Computed values

| compound | symmetry | functional | ΔEf [eV/atom] | experiment |
|---|---|---|---|---|
| SrIr2O7 | Imma | r2SCAN meta-GGA | -1.20 | - |
| TaWB2 | No. 119 | r2SCAN meta-GGA | -0.62 | - |
| ScAlTeO6 | No. 149 | r2SCAN meta-GGA | -2.51 | - |
| In5SnO6(OH)6 | No. 1 | r2SCAN meta-GGA | -1.52 | - |
| RuAsP | No. 31 | r2SCAN meta-GGA | -0.56 | - |
| SiB4As3 | No. 215 | r2SCAN meta-GGA | 0.02 | - |
| W4B4Se11S | No. 164 | r2SCAN+rVV10 | -0.47 | - |
| VN | No. 194 | r2SCAN meta-GGA | -1.25 | VN (B1, Fm-3m): formation enthalpy = -217.3 kJ/mol |
| Ruddlesden–Popper Ba3Zr2O7 | - | HSE06 hybrid DFT | -3.29 | - |
| Ca2Si5N8 | No. 9 | r2SCAN meta-GGA | -1.41 | - |
| InMoTe2Br | No. 29 | r2SCAN+rVV10 | -0.46 | - |
| IrGe | No. 62 | r2SCAN meta-GGA | -0.34 | formation enthalpy = -66.21 kJ/mol, or -0.3431 eV/atom (direct synthesis calorimetry) |
| 10H-SiC | No. 156 | r2SCAN meta-GGA | -0.30 | SiC (cubic, beta, F-43m): formation enthalpy = -0.338 eV/atom (298.15 K) |
| CrRh3O6 | No. 148 | r2SCAN meta-GGA | -1.26 | - |
| KGaSb3As | No. 62 | r2SCAN+rVV10 | -0.35 | - |
| Ca3Mg2Al4Si4P2 | No. 12 | r2SCAN meta-GGA | -0.58 | - |
| Na7Ca2Pd | No. 63 | r2SCAN meta-GGA | -0.14 | - |
| Cs4FeRuO6 | P2/c | r2SCAN+U | -1.57 | - |
| K2NiF5 | P4/mmm | r2SCAN+U | -2.57 | - |
| Cd3PI2 | No. 164 | r2SCAN+rVV10 | -0.34 | - |
| LaMg11Zn | No. 12 | r2SCAN meta-GGA | -0.09 | - |
| AlSiCN | No. 31 | HSE06 hybrid DFT | -0.84 | - |
| Cs2Ge2O3Se2 | No. 215 | HSE06 hybrid DFT | -1.45 | - |
| ZrSnGe2Se6 | No. 149 | r2SCAN+rVV10 | -0.67 | - |